Computed values

| Formula | Symmetry | Case | Theory | Calculated smallest direct gap [eV] | experiment |
|---|---|---|---|---|---|
| BaZrN2 | #129 | -1.5% axial strain in the [001] direction | DSH | 2.308 | unstrained BaZrN2 (P4/nmm): smallest direct gap 1.99 eV (298 K, diffuse reflectance) |